1. tetragonal rutile tin(IV) oxide: PBEsol volume per atom 12 Å^3/atom [measured: volume 11.91 Å³/atom (diffraction)]
2. LaYO₃ (lanthanum yttriate) [P3m1, trigonal]: r²SCAN calculated energy band gap 4.5 eV
3. Li₃PS₂Se₂ [P-42₁m, tetragonal], neutral Li on the Se site, 32 atoms per supercell, pure elements as reference: LDA (remark: doubtful: it includes the strain energy of another functional's geometry) formation energy 0.7 eV
4. RuIrO4 [P-421m], neutral O vacancy (next to 2 Ir and 1 Ru), 24-atom cell: r²SCAN average DOS within approximately ±0.4 eV of the Fermi level 0.464 states/eV per atom